DFT results

[Boltzmann equation in r2SCAN+U] NiPd(BO3)2 [R-3], temperature: 300 (remark: without scattering by spins): isotropically averaged lattice contribution to the thermal conductivity at 300 K (DFT+U, r2SCAN functional) = 28.7 W m-1 K-1, smallest principal value of the lattice thermal conductivity tensor at 300 K from the Boltzmann transport equation with r²SCAN+U = 20.72 W m-1 K-1, ratio of κph along the most conductive direction to that along the least conductive (300 K, Boltzmann equation, r²SCAN+U) = 1.58
[HSE06] Rb2BaSnTe4 [P21212], temperature: 300: maximum directional lattice thermal conductivity κ_lat at T = 300 K (BTE with HSE06 force constants) = 0.46 W m-1 K-1, Tr(κL)/3 of the isotope-pure crystal at 300 K from the phonon Boltzmann equation with HSE06 = 0.35 W m-1 K-1, HSE06-BTE ratio of four-phonon to total scattering for heat-conducting modes at T = 300 K = 17.9 %, phonon mean free path at 50% cumulative lattice thermal conductivity at 300 K (BTE, HSE06) = 6.7 nm, lattice thermal conductivity along the a axis at 300 K from the Boltzmann transport equation with HSE06 = 0.46 W m-1 K-1, phononic thermal conductivity κph parallel to the crystallographic b axis at 300 K from the BTE at the HSE06 level = 0.37 W m-1 K-1
[r²SCAN] LiCuAl4 [I4/mmm]: r2SCAN square-wire resistivity ρ (w = 8 nm, T = 300 K) = 17.0 micro-ohm cm
[optB86b-vdW] CsNdCuTe3 [Cmcm]: ρ = 5.67 g/cm3, E_hull (compound itself excluded from the hull) = 62 meV per atom, density of states at the Fermi level = 0.66 per eV per atom
[r2SCAN+rVV10] C2O2F6 [C2]: average volume per atom = 12 Å³/atom
[HSE06] zircon (ZrSiO4): average volume per atom = 11 Å³/atom; vs experiment: volume = 10.97 Å³/atom (diffraction)
[r²SCAN] Pt2Ag4Ga [I4/mmm]: r.m.s. velocity on the Fermi surface = 12.43 10⁵ m/s, ωp,a = 7.32 eV, plasma frequency ωp along b = 7.32 eV, ωp,c = 7.64 eV
[r²SCAN] orthorhombic yttrium tungstate: formation energy from the elements = -2.8 eV atom⁻¹; vs experiment: formation enthalpy = -4740 kJ/mol
[the bands' velocities (r2SCAN, with PBEsol's spin-orbit correction)] BaZnSnAs [I4/mmm], spin-orbit: if heavy: ωp (r2SCAN + SOC correction, if any) = 4.45 eV
[G0W0@r2SCAN] BaInNb2O6 [Fm-3m]: reduction in band dispersion at EF by G₀W₀ corrections to r²SCAN = -16 %, G0W0 occupied bandwidth (r2SCAN starting point) = 8.06 eV, G0W0 quasiparticle weight at the Fermi level (r2SCAN starting point) = 0.65
[HSE06] scheelite-type strontium chromate, temperature: 300: lattice thermal conductivity along the c axis at 300 K (BTE, HSE06) = 1.65 W m-1 K-1
[PBEsol] Hf4Be4AlGe3 [P-6m2]: net magnetic moment μ = 0.0 μB per atom
[r²SCAN] lutetium oxide (Lu2O3) [R-3c], temperature: 300: LTC in the direction of easiest heat flow at 300 K from the phonon Boltzmann equation at the r2SCAN level = 15.80 W m-1 K-1, lattice contribution to the thermal conductivity at 300 K (directional average, single isotope per element, r2SCAN + BTE) = 15.62 W m-1 K-1, four-phonon contribution to the total scattering rate of heat-carrying phonons at 300 K (BTE, r2SCAN) = 4.3 %, Λ50 at 300 K (phonon BTE, r2SCAN) = 160.5 nm, aa component of the lattice thermal conductivity tensor at 300 K (BTE with r2SCAN force constants) = 15.80 W m-1 K-1, κL along b at 300 K (r2SCAN, phonon BTE) = 15.80 W m-1 K-1; vs experiment: Lu2O3 (bixbyite, Ia-3): thermal conductivity = 12.5 W/(m K) (303 K, undoped)
[r2SCAN+rVV10] LiIn2S4 [Fd-3m]: largest atomic magnetic moment = 0.18 Bohr magnetons, spontaneous magnetization = 0.08 T, abs((N_↑ − N_↓)/(N_↑ + N_↓)) at EF = 71 %, energy of the lowest non-ferromagnetic order relative to the ferromagnetic state = 5 meV per magnetic atom
[r²SCAN] Y6WO12 [R-3]: formation energy from the elements = -3.6 eV atom⁻¹; vs experiment: formation enthalpy = -6694 kJ/mol, or -3.6515 eV/atom
[r2SCAN+rVV10] Pb2Bi7Se [R3m]: ratio of the second-largest to the largest principal plasma energy = 1, solar absorption efficiency of a flat surface = 29 %, visible light transmittance of a film 10 nm thick = 14 %, Q_LSP (−ε′/ε″) at 633 nm = 0.53, R at 633 nm = 74 %, ΔR between polarizations at 633 nm = 1 points
[r²SCAN] RhPTe [Pbca]: compression modulus = 132 GPa
[r²SCAN] LiZn5Sn5VN12 [Pc]: formation energy from the elements = -0.2 eV atom⁻¹
[HSE06] Al6Sb4Te3 [Imm2]: calculated smallest direct gap = 0.68 eV
[r2SCAN, from the Fermi surface] V4CrRu [Cmmm]: average plasma frequency = 5.36 eV
[r²SCAN] Ca3Ta4O12F2 [R-3m]: ρ = 6.30 g/cm3, E_hull (compound itself excluded from the hull) = 21 meV per atom, E_coh = 6.93 eV atom⁻¹
[HSE06] germanium diselenide (GeSe2) [I-42d]: net magnetic moment μ = 0.0 μB per atom
[r2SCAN, from the optical spectrum] TlNi8F24 [Pm-3], wavelength: 555, thickness: 200: Drude plasma frequency = 2.13 eV
[HSE06] Ta6Si2O11 [P-3m1]: calculated smallest direct gap = 0.97 eV